Q: What does rVV10 give for the neutral point defect V_Pd in Rh4PdAl5 (P4/mmm) (40-atom cell)?
A: The DOS within ~0.4 eV of E_F is 0.307 states/eV per atom.

Q: What does r²SCAN give for Ca2PbBr6 (P-31m)?
A: The enthalpy of formation is -2.01 eV per atom.

Q: What does GGA-PBEsol give for Al2S3 (I41md)?
A: The Hill-averaged shear modulus G_H is 18.97 GPa, the VRH Young's modulus is 47.25 GPa, the elastic tensor component C11 is 78.15 GPa, the elastic tensor component C12 is 11.29 GPa, the elastic tensor component C13 is 12.61 GPa and the elastic tensor component C33 is 53.19 GPa.

Task: estimate the DD-RSH-CAM result for CsZnAgS2 (Cmme).
Answer: calculated band-gap energy 3.91 eV
In experiments on it, the band gap is 2.12 eV (UV-vis diffuse reflectance).

Q: What does EV93 give for RbLi2SbBr6 (R-3) (remark: doubtful)?
A: The hole effective mass (harmonic mean over directions) is 3.153 m_0.

Task: estimate the r²SCAN result for Hf substituting for Ti (12-fold site) in Ti4Ga2AlGe5 (C2) (1 in 16).
Answer: energy of substitution -0.25 eV

Task: estimate the PET-MAD-S 1.6 (machine-learned potential) result for Pb6Sn4S6TeSe3 (Cm).
Answer: enthalpy of formation -0.56 eV per atom

Q: What does GGA-PBEsol give for the point defect Ru_Ge in LT-TiPtGe (1 in 8)?
A: The energy of substitution is 4.02 eV.

Q: What does HSE give for the (10-10) surface plane of MgYRh (P-62m) (18.8 Å film)?
A: The WF is 2.94 eV.

Q: What does r²SCAN give for the neutral point defect V_Zn (next to 2 Se and 2 Te) in Hg3Zn2Se2Te3 (Cm) (30-atom cell, from the pure elements)?
A: The defect formation enthalpy ΔH_f is 2.11 eV.

Task: estimate the LDA result for the neutral point defect V_Ag in Ca3Pd2Ag (P4/mmm) (24-atom cell).
Answer: DOS within ~0.4 eV of E_F 0.415 states/eV per atom

Task: estimate the GGA-PBEsol result for the (100) surface plane of ScZn2Ga2 (I4/mmm) (7.8 Å film).
Answer: WF 4.36 eV